Q: What does GGA-PBEsol give for YScAl2O6 (space group P21/c)?
A: The volume is 11.3 Å³/atom.

Task: estimate the MACE-MPA-0 (machine-learned potential) result for Ga2InAlAs4 (space group No. 115).
Answer: volume 25.1 Å³/atom

Q: What does WC give for purple plague (gold dialuminide)?
A: The volume is 18.4 Å³/atom.
As measured, it has a volume of 18.00 Å³/atom (diffraction).

Task: estimate the LDA result for Bi2Na (space group No. 227).
Answer: volume 33.0 Å³/atom

Task: estimate the SevenNet-l3i5 (machine-learned potential) result for YAlSi2O7 (space group C2).
Answer: volume 11.3 Å³/atom

Q: What does GGA-PBEsol give for Ni3CoFe2B6 (space group No. 38) (-0.75% (010) biaxial strain)?
A: The volume is 7.7 Å³/atom.

Task: estimate the r²SCAN result for SnZn2SiO6 (space group No. 146) (+1.2% (0001) biaxial strain).
Answer: volume 10.3 Å³/atom

Q: What does PET-OMat-S (machine-learned potential) give for ferroelectric lithium metatantalate (space group No. 161) (-3% (0001) biaxial strain)?
A: The volume is 10.4 Å³/atom.
Measurements on unstrained LiTaO3 (R3c) find a volume of 10.57 Å³/atom (293 K, diffraction).

Q: What does SevenNet-l3i5 (machine-learned potential) give for Al2InSc2N5 (space group No. 71) (at 3 GPa)?
A: The volume is 10.7 Å³/atom.

Task: estimate the GGA-PBEsol result for mercury difluoride (space group No. 225) (at 2.5 GPa).
Answer: volume 13.8 Å³/atom
As measured, HgF2 (Fm-3m) at ambient pressure has a volume of 14.17 Å³/atom (diffraction).

Q: What does LDA give for ScB3N4 (space group No. 187)?
A: The volume is 10.0 Å³/atom.

Q: What does PET-OMat-S (machine-learned potential) give for MoW2O9 (space group No. 65) (+1.5% (001) biaxial strain)?
A: The volume is 15.9 Å³/atom.

Q: What does GGA-PBE give for Cd3HgS4 (space group No. 8)?
A: The volume is 26.3 Å³/atom.

Q: What does PET-OMAD-S (machine-learned potential) give for Ga4TeSeS2 (space group Fmm2) (-1.5% uniaxial strain along [001])?
A: The volume is 22.5 Å³/atom.

Q: What does PET-OMAD-S+D3(BJ) (machine-learned potential) give for barium dichloride (space group No. 62)?
A: The volume is 27.2 Å³/atom.
In the lab, BaCl2 (Pnma) shows a volume of 29.24 Å³/atom (diffraction).

Q: What does r²SCAN give for Zr4AgCu (space group C2/m) (+2.25% uniaxial strain along [010])?
A: The volume is 20.5 Å³/atom.

Task: estimate the r2SCAN+D3(BJ) result for TiZr2SSe5 (space group No. 8).
Answer: volume 23.9 Å³/atom

Task: estimate the PET-OMat-S (machine-learned potential) result for vanadium(IV) oxide (space group No. 62) (remark: doubtful: it relaxed to a cell whose proportions differ from the given one's by over 8%).
Answer: volume 16.6 Å³/atom
In experiments on VO2 (P21/c), the volume is 9.84 Å³/atom (diffraction).

Task: estimate the PBE+D3(BJ) result for ScAsSe2Te (space group R3m).
Answer: volume 24.2 Å³/atom

Task: estimate the GGA-PBEsol result for ThGeS (space group No. 139).
Answer: volume 21.7 Å³/atom
Experiment gives it a volume of 22.18 Å³/atom (diffraction).

Q: What does PET-OMat-S+D3(BJ) (machine-learned potential) give for Cd2MgTe3 (space group No. 156) (-1% (0001) biaxial strain)?
A: The volume is 33.7 Å³/atom.

Q: What does MACE-MPA-0+D3(BJ) (machine-learned potential) give for Ga2SeS (space group No. 187) (P-6m2-ordered, unlike-pair fraction 33%)?
A: The volume is 23.5 Å³/atom.

Q: What does MACE-MPA-0 (machine-learned potential) give for W3Ta2Ge2Si8 (space group No. 42) (+1% (001) biaxial strain)?
A: The volume is 14.3 Å³/atom.

Task: estimate the rigid-ion Morse (force field) result for CoMgGeO4 (space group No. 74).
Answer: volume 10.5 Å³/atom

Task: estimate the MACE-MPA-0 (machine-learned potential) result for TiZr3O8 (space group No. 121) (+0.75% (001) biaxial strain).
Answer: volume 11.7 Å³/atom

Q: What does GGA-PBEsol give for Pt10LaNa (space group No. 191)?
A: The volume is 17.9 Å³/atom.

Q: What does PBE+D3 give for In2Cu2S3Se (space group No. 5)?
A: The volume is 21.9 Å³/atom.

Q: What does GGA-PBEsol give for LiRbS2 (space group No. 156)?
A: The volume is 26.1 Å³/atom.

Task: estimate the LDA result for Ag2CuSn (space group P3m1).
Answer: volume 16.9 Å³/atom

Task: estimate the GGA-PBE result for Os4Al13 (space group No. 12) (+1.5% strain applied along the [100] axis).
Answer: volume 15.7 Å³/atom

Q: What does PET-MAD-S 1.6 (machine-learned potential) give for cubic perovskite caesium lead fluoride?
A: The volume is 22.5 Å³/atom.
In experiments on it, the volume is 21.77 Å³/atom (diffraction).

Q: What does r²SCAN give for Ti3HfSi2Ge2 (space group No. 6) (-1.2% strain applied along the [100] axis)?
A: The volume is 15.9 Å³/atom.